compound & symmetry & case & method & remark & result & measured \\
\hline
Hf2Ti5N7 & Immm & -3.6% biaxial strain parallel to (001) & PBEsol & - & volume 9.5 Å3/atom & - \\
NaBiO2 & R-3m & - & LDA & - & volume 18.5 Å3/atom & NaBiO2 (C2/c): volume 15.60 Å³/atom (diffraction) \\
In6AsSb5 & Pm & - & PBEsol & - & volume 33.5 Å3/atom & - \\
TiGeSiO6 & P2 & - & r2SCAN & - & E_form -2.66 eV atom⁻¹ & - \\
RbHf2PCl6 & P4/mmm & - & PBEsol & - & volume 24.1 Å3/atom & - \\
AuNiSe2 & Amm2 & - & PBEsol & - & cell length a 17.12 Å; length of lattice vector b 3.907 Å; lattice parameter c 7.422 Å; ρ 8.300 g/cm^3; mean nearest-neighbor separation 2.387 Å; d_min(Se–first shell) 2.305 Å & - \\
CrSi2 & Fm-3m & - & PBE & without LO-TO splitting & ω_max(Γ) 315 cm-1 & CrSi2 (P6222): highest zone-centre phonon 456 cm⁻¹ (the highest Raman-active mode, at 295 K, by Raman spectroscopy, on a single crystal) \\
HgAu2SiS4 & - & 2D form & PBEsol & - & conduction band minimum below the vacuum level 4.41 eV & - \\
Ge5Si6C5 & Cm & at p = 8 GPa & GFN1-xTB (tight binding) & - & volume 14.8 Å3/atom & - \\
half-Heusler TiNiSi & - & - & LDA & - & wavenumber of the lowest-lying optical phonon at the Brillouin zone centre (negative if imaginary) 312.3 cm-1 & - \\
Ga2AlN3 & P3m1 & P3m1-ordered, unlike-pair fraction 17% & PET-MAD-S 1.6 (machine-learned potential) & - & E_form -1.00 eV atom⁻¹ & - \\
CuPt-ordered GaAlAs2 & R3m & - & GFN1-xTB (tight binding) & - & volume 22.8 Å3/atom & - \\